B2 PdCu, gallium incorporated on the copper sublattice (Ga(Cu)), doped with 12.5% gallium by r²SCAN -> unit-cell edge length a 2.986 angstrom, ⟨d⟩ from the doped site to its 8 NNs 2.574 angstrom, volume change per atom 0.592 %
HgHI in P1 by HSE06+D3 -> unit-cell edge length a 4.344 angstrom, lattice parameter b 4.345 angstrom, unit cell dimension c 11.26 angstrom, mass density 5.924 g/cm^3, mean NN distance 2.117 angstrom, average interlayer spacing 11.26 angstrom
TaAlF5 in C2/m by r²SCAN (remark: doubtful: a label or description may not fit the structure that was computed) -> unit-cell edge length a 7.711 angstrom, unit cell dimension c 3.642 angstrom
Fr3RbCu4 in Pmmm by r²SCAN -> unit-cell edge length a 4.310 angstrom, lattice parameter b 6.103 angstrom, unit cell dimension c 12.18 angstrom, mass density 5.229 g/cm^3, mean NN distance 3.683 angstrom, avg. distance from Cu to its 8 NNs 3.733 angstrom
Nb₄GaC₂P in P6̄m2 by r²SCAN -> unit-cell edge length a 3.238 angstrom, unit cell dimension c 12.41 angstrom
Sc₁₂TiCu₁₃O₂₆ in R3̄ by r²SCAN -> unit-cell edge length a 11.55 angstrom, unit cell dimension c 17.05 angstrom
TiSnS₃Se in Imm2 by r²SCAN -> unit-cell edge length a 7.039 angstrom, lattice parameter b 7.521 angstrom, unit cell dimension c 10.41 angstrom, mass density 4.119 g/cm^3, mean NN distance 2.496 angstrom, shortest interatomic distance d_min 2.428 angstrom
Sr2In3 in C2/m, Hg substituting for In (9-fold site), 1 in 18 by r²SCAN -> unit-cell edge length a 11.10 angstrom, lattice parameter b 11.21 angstrom, unit cell dimension c 5.211 angstrom, ⟨d⟩ from the doped site to its 9 NNs 3.340 angstrom, volume change per atom -0.277 %
MgY₃Ni₈ in Cm by r²SCAN -> unit-cell edge length a 8.607 angstrom, lattice parameter b 4.969 angstrom, unit cell dimension c 8.635 angstrom
IrCo₇ in Fm3̄m by GGA-PBEsol -> unit-cell edge length a 7.053 angstrom
HfGe₅N₈ in R3̄m, oxygen incorporated on the nitrogen sublattice (O(N)) (next to 4 Ge), site fraction 1/16 by r²SCAN -> unit-cell edge length a 5.931 angstrom, unit cell dimension c 14.92 angstrom, ⟨d⟩ from the doped site to its 4 NNs 2.116 angstrom, volume change per atom 2.424 %
Ti₂TlC MAX phase, boron incorporated on the carbon sublattice (B(C)), site fraction 1/8 by r²SCAN -> unit-cell edge length a 3.173 angstrom, unit cell dimension c 14.16 angstrom, ⟨d⟩ from the doped site to its 6 NNs 2.180 angstrom, volume change per atom 0.894 %
ThNAt in P4/nmm, C substituting for N, 1 in 8 by r²SCAN+D3(BJ) -> unit-cell edge length a 4.157 angstrom, unit cell dimension c 9.625 angstrom, ⟨d⟩ from the doped site to its 4 NNs 2.399 angstrom, volume change per atom 0.603 %
La₃ZrO in Pm3̄m by r²SCAN -> unit-cell edge length a 5.092 angstrom
CoCuIn in Cmcm, tin incorporated on the indium sublattice (Sn(In)), site fraction 1/8 by GGA-PBEsol -> unit-cell edge length a 4.032 angstrom, lattice parameter b 8.451 angstrom, unit cell dimension c 5.001 angstrom, ⟨d⟩ from the doped site to its 15 NNs 2.907 angstrom, volume change per atom -0.141 %
Ba₂Zn₄AlSn₃ in P4̄m2 by r²SCAN -> unit-cell edge length a 4.658 angstrom, unit cell dimension c 11.36 angstrom
ordered Mg₀.₄Hg₀.₄Zn₀.₂S in Cm, arsenic incorporated on the sulfur sublattice (As(S)) (next to 2 Hg, 1 Mg and 1 Zn), site fraction 1/15 by r²SCAN -> unit-cell edge length a 13.43 angstrom, lattice parameter b 3.996 angstrom, unit cell dimension c 9.945 angstrom, ⟨d⟩ from the doped site to its 4 NNs 2.521 angstrom, volume change per atom 0.834 %
Au₃F₈ in P2₁/c by r²SCAN+D3(BJ) (remark: doubtful: two programs disagree under rVV10) -> unit-cell edge length a 5.166 angstrom, unit cell dimension c 7.694 angstrom; vs expt.: a = 5.272 Å (single crystal, single-crystal diffraction, on the paper's own axes)
CsCl-type caesium hydride by r²SCAN -> unit-cell edge length a 3.819 angstrom, mass density 3.992 g/cm^3, mean NN distance 3.308 angstrom, shortest interatomic distance d_min 3.308 angstrom; vs expt.: a = 3.82 Å (powder, 100 K); CsH (B1, Fm-3m): density = 3.4 g/cm³
PbFCl-type terbium oxide chloride by GGA-PBEsol -> unit-cell edge length a 3.876 angstrom, unit cell dimension c 6.607 angstrom, mass density 7.038 g/cm^3, mean NN distance 2.503 angstrom, shortest interatomic distance d_min 2.244 angstrom; vs expt.: a = 3.927 Å (PbFCl type)
HfRuRhIn in F4̄3m, gallium incorporated on the indium sublattice (Ga(In)), site fraction 1/8 by r²SCAN -> unit-cell edge length a 6.395 angstrom, ⟨d⟩ from the doped site to its 8 NNs 2.719 angstrom, volume change per atom -1.013 %
BaNb₄O₆ in P4/mmm, lead incorporated on the niobium sublattice (Pb(Nb)) (5-fold site), doped with 12.5% lead by r²SCAN -> unit-cell edge length a 4.281 angstrom, unit cell dimension c 8.242 angstrom, ⟨d⟩ from the doped site to its 5 NNs 2.277 angstrom, volume change per atom 4.630 %
Hf2Ir2Co2InGa in P-4m2, Pb substituting for In, 1 in 4 by r²SCAN -> unit-cell edge length a 4.450 angstrom, unit cell dimension c 6.331 angstrom, ⟨d⟩ from the doped site to its 8 NNs 2.791 angstrom, volume change per atom 0.713 %
ordered Sc₃AsTe₁.₅Se₀.₅ in P1̄ by r²SCAN -> unit-cell edge length a 3.985 angstrom, lattice parameter b 8.100 angstrom, unit cell dimension c 9.029 angstrom